DFT results

GFN1-xTB (tight binding) run on Cu2ClBr (space group P3m1) finished: average volume per atom = 23 Å³ per atom
DFT (PBEsol) run on 24R-silicon carbide, (0001)-plane biaxial strain: +1.5% finished: unit-cell parameter a = 3.127 angstrom, cell parameter along the c axis = 60.26 angstrom, crystal density = 3.131 g cm⁻³, ⟨dNN⟩ = 1.893 angstrom, shortest Si–X distance (X in the first shell) = 1.892 angstrom, maximum first-shell Si–neighbour separation r_max = 1.910 angstrom; vs measured: unstrained SiC (21R, R3m): a = 3.08, c = 52.89 Å; unstrained SiC (phase not stated): density 3.21 g/cm³ (300 K)
DFT (PBE) run on Ag5InSn2 (space group Pmm2), (010)-plane biaxial strain: +1.6% finished: theoretical electronic band gap = 0.0 eV
DFT (PBE) run on CrAl3 (space group Pm-3m), keeping the CrIr3 lattice (remark: without LO-TO splitting) finished: top zone-centre optical mode = 395 cm-1
DFT (PBEsol) run on Ga2NAs (space group Cm) finished: average volume per atom = 16 Å³ per atom
SevenNet-0 (machine-learned potential) run on Ti2V2Mn2FeCo (space group P4mm), -1% uniaxial strain along [001] finished: average volume per atom = 12 Å³ per atom
hybrid DFT (HSE06) run on Sb2Te3, sheet finished: electron affinity = 4.1 eV
DFT (PBEsol) run on antimony sulfide, free-standing 2D crystal finished: electron affinity = 5.2 eV
DFT (PBE) run on Ti2GaC MAX phase (space group P63/mmc) finished: average volume per atom = 14 Å³ per atom
HSE06@PBE run on GeSiO3 (space group Amm2) finished: theoretical electronic band gap = 3.9 eV
DFT (PBE) run on PbCdH4 (space group P4/mmm), at 2 GPa finished: unit-cell parameter a = 3.722 angstrom, cell parameter along the c axis = 5.323 angstrom, crystal density = 7.288 g cm⁻³, ⟨dNN⟩ = 2.253 angstrom, shortest H–X distance (X in the first shell) = 2.235 angstrom, maximum first-shell H–neighbour separation r_max = 2.847 angstrom
DFT (PBEsol) run on HfZr3Ti2N6 (space group Cm) finished: DOS near EF (about ±0.4 eV) = 0.375 states/eV per atom, VRH shear modulus G = 168.7 GPa, VRH Young's modulus = 418.9 GPa
SevenNet-0 (machine-learned potential) run on FeCo2 (space group P-6m2), at 12 GPa finished: average volume per atom = 10 Å³ per atom
DFT (PBEsol) run on WMo (space group Cmme), +1.6% biaxial strain parallel to (001), zero out-of-plane strain finished: theoretical electronic band gap = 0.0 eV
BLYP run on IGZO (space group R3m) finished: theoretical Eg (direct) = 1.023 eV; vs measured: InGaZnO4 (R-3m): band gap 3.27 eV (powder, optical gap)
MACE-MPA-0+D3(BJ) (machine-learned potential) run on Ca2GaTaN4 (space group P4mm) finished: C11 = 107.5 GPa, C12 = 151.3 GPa, C13 = 72.60 GPa, C33 = 210.5 GPa, C44 = 38.12 GPa
MACE-MPA-0 (machine-learned potential) run on InSe (space group I4/mcm), -3% uniaxial strain along [001] finished: energy difference ΔE with respect to the unstrained lattice = 4.889 meV/atom, axial stress under uniaxial loading (tensile positive) = -1.744 GPa
DFT (PBE) run on TaTiO4 (space group Cmmm), (100)-plane biaxial strain: +0.75% finished: maximum first-shell Ta–neighbour separation r_max = 2.039 angstrom, out-of-plane strain normal to (100) = -0.280 %
PET-OMAD-S (machine-learned potential) run on KVSO6 (space group P212121), applied [100]–[010] shear of +1.8% finished: energy difference ΔE with respect to the unstrained lattice = 0.181 meV/atom, shear stress = 0.236 GPa
DFT-LDA run on SnGe (space group I212121), (001)-plane biaxial strain: -2.4% finished: DOS near EF (about ±0.2 eV) = 0.054 states/eV per atom
PET-MAD-S 1.6 (machine-learned potential) run on W4BO (space group I-4m2) finished: VRH shear modulus G = 99.91 GPa, VRH Young's modulus = 269.4 GPa, C11 = 539.3 GPa, C12 = 125.8 GPa, C13 = 223.5 GPa, C33 = 442.4 GPa
SevenNet-0 (machine-learned potential) run on MgCdSn2O6 (space group R3), (10-10)-plane biaxial strain: +0.75% finished: energy difference ΔE with respect to the unstrained lattice = 0.871 meV/atom, average in-plane normal stress (+ tensile, − compressive) = 1.458 GPa
GFN1-xTB (tight binding) run on rock-salt PbTe (space group Fm-3m), at 2 GPa finished: average volume per atom = 30 Å³ per atom; vs measured: PbTe (Fm-3m) at ambient pressure: volume 33.73 Å³/atom (diffraction)
RPBE run on Ti2SSe3, free-standing 2D crystal, keeping the Sn2SSe3 lattice finished: theoretical electronic band gap = 0.6 eV
DFT (PBE) run on MgAl2CGe (space group P3m1), +2.4% uniaxial strain along [0001] finished: DOS near EF (about ±0.2 eV) = 0.225 states/eV per atom, energy difference ΔE with respect to the unstrained lattice = 2.504 meV/atom, axial stress under uniaxial loading (tensile positive) = 1.970 GPa
DFT-LDA run on hafnium silicate (space group Cmmm) finished: E_form = -3.4 eV/atom; vs measured: HfSiO4 (I41/amd): formation enthalpy -2050 kJ/mol (powder, 298 K, drop solution calorimetry)
PET-OMat-S (machine-learned potential) run on K2BiNbO6 (space group P4/mmm) (remark: without LO-TO splitting) finished: top zone-centre optical mode = 654 cm-1
DFT (r2SCAN) run on Zr2VWSe8, sheet, on the lattice of Zr2VWS8 finished: DOS near EF (about ±0.2 eV) = 0.435 states/eV per atom, spin polarisation near the Fermi level = 38.93 %
GFN1-xTB (tight binding) run on In4PAs3 (space group R3m) finished: VRH shear modulus G = 15.70 GPa, VRH Young's modulus = 43.07 GPa, C11 = 80.79 GPa, C12 = 45.69 GPa, C13 = 40.92 GPa, C33 = 86.99 GPa
DFT (PBEsol) run on Ba2ZrTiO6 (space group P4/mmm), uniaxially strained by +3% along [110] finished: theoretical electronic band gap = 1.7 eV; vs measured: unstrained Ba2ZrTiO6 (alloy, Pm-3m): band gap 3.3 eV (diffuse reflectance)
PBE+U run on Tl2NiF5 (space group Cmcm) finished: E_form = -2.0 eV/atom
PBE+D3(BJ) run on TaNbSSe3 (space group P3m1) finished: DOS near EF (about ±0.2 eV) = 0.852 states/eV per atom